1. WSnC2 (P3m1, trigonal): PET-OMat-S (machine-learned potential) (remark: without LO-TO splitting) highest optical phonon frequency at Γ 687 1/cm
2. Li3NbS4 (P-43m, cubic): PBE computed E_g 2.73 eV
3. MgHg2S3 (P3m1, trigonal): SevenNet-l3i5 (machine-learned potential) lowest ω_opt(Γ) (< 0 if imaginary) 24.85 1/cm
4. Tl2SnCl6 (Fm-3m, cubic), +0.8% equibiaxial strain in (110): HSE06@PBE computed minimum direct band gap 3.733 eV
5. In3Ga2AlAs6 (P-4m2), +2.4% uniaxial strain along [100]: PBEsol average volume per atom 25.7 A^3/atom
6. LaYLu2O6 (Pm), +2% uniaxial strain along [100]: PBEsol computed minimum direct band gap 3.529 eV
7. ZnSnSeTe (P-6m2, hexagonal): r2SCAN+D3(BJ) reciprocal of the direction-averaged inverse hole effective mass 0.696 m_e
8. CoPd (P-6m2), on the lattice of CoAg: WC mean density of states in a window of roughly ±0.2 eV centred on E_F 1.127 states/eV per atom, mean Fermi speed 3.264 10⁵ m/s, electron spin polarization in an energy window around E_F -71.90 %, highest spin moment of any atom 1.990 μ_B [experimental value: unstrained CoPd (phase not stated): ordered moment = 1.97 μB (for Co, neutron diffraction)]
9. LiBSiO4 (I-4, tetragonal): SevenNet-l3i5 (machine-learned potential) E_form -2.57 eV per atom
10. CdHgZnS3 (P3m1, trigonal), -2% equibiaxial strain in (0001): Stillinger-Weber (force field) average volume per atom 22.5 A^3/atom
11. ordered ReS1.5Te0.5 (P3m1, trigonal): revPBE (remark: doubtful: it includes the strain energy of another functional's geometry) E_form -0.05 eV per atom
12. LiBiO3 (R-3, rhombohedral): PBEsol computed E_g 1.28 eV [experimental value: LiBiO3 (Pccn): optical gap = 1.7 eV (diffuse reflectance)]
13. ZrTi3Si2Ge2 (Pm): MACE-MPA-0 (machine-learned potential) G_VRH 84.76 GPa, E_VRH 214.0 GPa, Poisson's ratio ν_H in the Hill approximation 0.262, polycrystalline longitudinal sound velocity 6.849 km/s, transverse elastic wave velocity in the polycrystal 3.888 km/s, Debye temperature from elastic constants 509.1 K
14. Cs2O6IBr (Cm, monoclinic): PBEsol static ε_r 6.7
15. Sc (Fm-3m): PBE mean density of states in a window of roughly ±0.2 eV centred on E_F 1.980 states/eV per atom, G_VRH 22.46 GPa, E_VRH 58.81 GPa, second-order elastic constant C11 69.57 GPa, second-order elastic constant C12 42.39 GPa, second-order elastic constant C44 31.44 GPa [experimental value: Sc (α, hcp, P63/mmc): shear modulus = 29.4 GPa (300 K), Young's modulus = 75.2 GPa (300 K)]
16. hcp Ni (P63/mmc, hexagonal): LAK computed E_g 0.00 eV [experimental value: Ni (Fm-3m): band gap = 0 eV (a metal, no gap)]
17. HfNb3S8 (I-42m, tetragonal): PBE average volume per atom 19.2 A^3/atom
18. Na3Cu5O4 (Cm), -2.4% biaxial strain in the (001) plane, other dimensions held: PBEsol computed E_g 0.92 eV
19. ordered Cd0.25Zn0.75O (R3m, rhombohedral), -0.75% equibiaxial strain in (0001): PBEsol unit cell dimension a 3.261 Å, c-axis lattice parameter 33.15 Å, calculated density 6.080 g/cm3, average nearest-neighbor distance ⟨d_NN⟩ 1.982 Å, d_min(O–first shell) 1.935 Å, longest O bond length in the first coordination shell 2.191 Å
20. Ag2CuSn (Pmn21, orthorhombic), -1.5% equibiaxial strain in (001): r2SCAN computed E_g 0.00 eV
21. InGa2PAs2 (P3m1, trigonal): PBE E_form -0.29 eV per atom
22. Ba2FeTaO6 (P4/mmm): SevenNet-l3i5 (machine-learned potential) average volume per atom 13.9 A^3/atom
23. Rb2GeSe3 (C2/m, monoclinic), +3% equibiaxial strain in (001): PBEsol unit cell dimension a 14.35 Å, b lattice parameter 7.296 Å, c-axis lattice parameter 10.03 Å, calculated density 3.764 g/cm3, average nearest-neighbor distance ⟨d_NN⟩ 2.701 Å, d_min(Ge–first shell) 2.309 Å [experimental value: Rb2GeSe3 (C2/m): a = 13.885, b = 7.133, c = 9.984 Å (X-ray diffraction, on the paper's own axes)]
24. InGaPAs (R3m, rhombohedral): MACE-MPA-0 (machine-learned potential) average volume per atom 25.2 A^3/atom
25. Ca2BiTaO6 (P4/mmm): PBE mean density of states in a window of roughly ±0.2 eV centred on E_F 0.099 states/eV per atom
26. Sc3TiAl2O9 (P4/mmm, tetragonal): SevenNet-l3i5 (machine-learned potential) average volume per atom 10.4 A^3/atom
27. WNbGe2Si2 (P4mm): PBEsol mean density of states in a window of roughly ±0.2 eV centred on E_F 0.274 states/eV per atom
28. Ga3Al2P3As2 (R3m, rhombohedral): PBEsol computed minimum direct band gap 1.221 eV
29. Li2Cd2NAs (R3m), at 5 GPa: PBEsol unit cell dimension a 4.038 Å, c-axis lattice parameter 19.41 Å, calculated density 5.955 g/cm3, average nearest-neighbor distance ⟨d_NN⟩ 2.293 Å, d_min(N–first shell) 2.061 Å, longest N bond length in the first coordination shell 2.431 Å
30. Pb2HfZrO6 (Pmm2): PBE (remark: doubtful) reciprocal of the direction-averaged inverse hole effective mass 0.611 m_e
31. zinc-blende GaP (F-43m, cubic), (110) biaxial strain, ε_∥ = +2%, ε_⊥ = 0: LDA (remark: without LO-TO splitting) highest optical phonon frequency at Γ 354 1/cm [experimental value: unstrained GaP (F-43m): highest zone-centre phonon = 364.8 cm⁻¹ (far-infrared ellipsometry)]
32. wurtzite GaN (P63mc): GW (G0W0@PBE) computed E_g 2.91 eV [experimental value: band gap = 3.39 eV (bulk)]